First-principles data

When orthorhombic Cu₂HgSnS₄ (Fmm2, No. 42) is calculated with PET-OMat-S (machine-learned potential), the volume is 21.9 Å³/atom.

When orthorhombic AgCNS (-2% uniaxial strain parallel to [001]) is calculated with PET-MAD-S 1.6 (machine-learned potential), the volume is 20.0 Å³/atom. When unstrained AgCNS (Pnnm) is measured, the volume is 20.16 Å³/atom (diffraction).

When monoclinic C₂H₄O₂SSe (Pc, No. 7) is calculated with DFT (PBEsol), the mean electron mass is 1.14 m_e.

When orthorhombic Zr₂CoNi (Amm2, No. 38) (-3% uniaxial strain parallel to [001]) is calculated with DFT (PBEsol), the volume is 15.8 Å³/atom.

When orthorhombic TiW₃ (Immm, No. 71) is calculated with r2SCAN meta-GGA, the volume is 15.9 Å³/atom.

When Cr8Co (I4/mmm) (+4.5% biaxial strain in the (001) plane, other dimensions held) is calculated with r2SCAN meta-GGA (remark: doubtful), the net moment is 0.28 μB/atom.

We ran DD-RSH-CAM on trigonal Ti₃Pt₂NiSi₃ (P3m1, No. 156) and found that its theoretical band gap is 1.04 eV.

We ran MACE-MPA-0 (machine-learned potential) on Pb2CuInO3S (P4/nmm) (remark: doubtful: it relaxed to a cell whose proportions differ from the given one's by over 8%) and found that its volume is 17.6 Å³/atom.

We ran LDA (VWN) on Ir4In3Pb3 (P2/m) and found that its density of states within about 0.2 eV of the Fermi level is 0.425 states/eV per atom.

When monoclinic Ge₂SSeTe₂ (P2, No. 3) (at the lattice parameters of Sn₂SSeTe₂) is calculated with HSE06 hybrid DFT, the onset of strong absorption (10 per μm) is 1.400 eV, the reflectance at 589 nm is 50.39 %, the refractive index at 589 nm is 4.218, the extinction coefficient at 589 nm is 2.604, the refractive index at 193 nm is 1.540 and the extinction coefficient at 193 nm is 1.927.

We ran rev-vdW-DF2 on rhombohedral GeSb₂S₄ (R3m, No. 160) ((0001) in-plane biaxial strain of +0.8%) and found that its strain normal to the (0001) plane is -0.861 %.

When hexagonal TiTaAl (P6₃/mmc, No. 194) is calculated with DFT (PBEsol), the energy of formation is -0.31 eV/atom.

When Ni4PtAl5 (P4/mmm) is calculated with SCAN, the theoretical band gap is 0.00 eV.

We ran r²SCAN+D3(BJ) on SnGeS2Se2 (Cm) (+2% biaxial strain in the (100) plane) and found that its volume is 23.4 Å³/atom.

When rhombohedral PbHfS₃ (R3̄, No. 148) is calculated with SevenNet-l3i5 (machine-learned potential), the volume is 25.3 Å³/atom. When PbHfS3 (Pnma) is measured, the volume is 23.40 Å³/atom (diffraction).

When trigonal ThCu₂P₂ (P3̄m1, No. 164) is calculated with HSE06 hybrid DFT, the theoretical smallest direct gap is 1.022 eV.